We ran DFT (PBEsol) on In₂Te₅ (diindium pentatelluride) in I4/m ((001) biaxial strain, ε = -4.5%) and found that its volume is 31 Å³/atom. Measurements on unstrained In2Te5 (C2/c) find a volume of 35.19 Å³/atom (diffraction).
When TaTiVSi₆ in Fmm2 is calculated with N12, the volume is 14 Å³/atom.